Computed values

In experiments on unstrained AgAlO2 (P63/mmc), the volume is 11.09 Å³/atom (diffraction). With WC, we obtain for AgAlO2 [P6_3/mmc] (+4.5% biaxial strain in the (0001) plane) a volume of 12 Å³/atom.
Calculations on ReMoO6 [P4mm] with PET-OMAD-S (machine-learned potential) yield a volume of 13 Å³/atom.
With rev-vdW-DF2, we obtain for ordered MoS1.25Se0.25Te0.5 [P3m1] (-3% biaxial strain in the (0001) plane) a volume of 19 Å³/atom.
Calculations on Sr2TiSnO6 [P4/mcc] with rigid-ion Morse (force field) (remark: doubtful) yield a volume of 13 Å³/atom.